Simulation summary

inverse Heusler CoFe2Si [F-43m]
functional: optB88-vdW
magnetic moment: 1.24 μB per atom
experiment: saturation moment per atom = 1.22 μB (polycrystal, 5 K, SQUID magnetometry at 5 T)